EuPtAs (I41md): calculated and measured properties

Net moment: calculated: r2SCAN meta-GGA 0 μB/atom | measured: 2.333 μB (saturation moment per atom, tetragonal LaPtSi-type, single crystal, in a saturating field, 2 K, isothermal magnetisation)